Calculated properties

formula  symmetry  method  remark  volume [Å³/atom]  experiment
NbS2  P-6m2, No. 187  r²SCAN+D3(BJ)  -  19.3  -
3R-WS2  R3m  GFN1-xTB (tight binding)  doubtful: it relaxed to a cell whose proportions differ from the given one's by over 8%  16.9  volume 17.74 Å³/atom (diffraction)
CaAuAs  P4/nmm, No. 129  PET-OMAD-S (machine-learned potential)  -  21.3  -
Sc6O  P-31m, No. 162  MACE-MPA-0 (machine-learned potential)  -  20.7  -